Calculated properties

Task: estimate the GGA-PBE result for Co2PtPd in Pmmm (spins ferromagnetic).
Answer: volume 13.4 Å^3/atom

Task: estimate the LDA result for CuGaAsBr in I212121.
Answer: volume 22.6 Å^3/atom

Task: estimate the PET-MAD-S 1.6 (machine-learned potential) result for Mg2PCl in P-6m2.
Answer: volume 22.8 Å^3/atom

Task: estimate the GGA-PBE result for HfTiN2 in C2/m (+1.6% biaxial strain in the (001) plane).
Answer: volume 11.0 Å^3/atom

Task: estimate the PBE+D3(BJ) result for TaWS2Se2 in P3m1 (+1.2% biaxial strain in the (0001) plane).
Answer: volume 19.7 Å^3/atom

Q: What does MACE-MPA-0 (machine-learned potential) give for Ga2AlP3 in Cmc21 (Cmc21 order with 44% unlike pairs)?
A: The volume is 20.9 Å^3/atom.

Experiment gives GeO2 (P42/mnm) a volume of 9.26 Å³/atom (diffraction).
Q: What does PET-OMat-S+D3(BJ) (machine-learned potential) give for alpha-cristobalite GeO2 in P41212?
A: The volume is 14.6 Å^3/atom.

Q: What does GGA-PBE give for InGe in I-4m2?
A: The volume is 23.6 Å^3/atom.

Q: What does LDA give for RuIr5 in C2/m (-1.2% uniaxial strain along [001])?
A: The volume is 13.7 Å^3/atom.

Measurements on unstrained Te (P3121) find a volume of 34.00 Å³/atom (diffraction).
Q: What does r²SCAN+D3(BJ) give for trigonal Te (+0.75% biaxial strain in the (0001) plane)?
A: The volume is 34.2 Å^3/atom.

Task: estimate the PET-OMAD-S+D3(BJ) (machine-learned potential) result for GeSc2SeTe3 in Imm2.
Answer: volume 25.4 Å^3/atom

Q: What does r²SCAN give for LuPb2AsO6 in P4/mmm?
A: The volume is 13.5 Å^3/atom.

Q: What does PBE+D3(BJ) give for BiSb3Se4Te2 in Pm?
A: The volume is 28.4 Å^3/atom.

Task: estimate the MS2 result for LaAg2 in P6/mmm.
Answer: volume 23.9 Å^3/atom

Task: estimate the CHGNet 0.3.0 (machine-learned potential) result for LaCu4Ni in Cmmm (-1% biaxial strain in the (001) plane).
Answer: volume 15.2 Å^3/atom

As measured, NiCu2Zn (P4/mmm) at ambient pressure has a volume of 12.01 Å³/atom (diffraction).
Task: estimate the PET-OMAD-S (machine-learned potential) result for NiCu2Zn in P4/mmm (at 6 GPa).
Answer: volume 11.0 Å^3/atom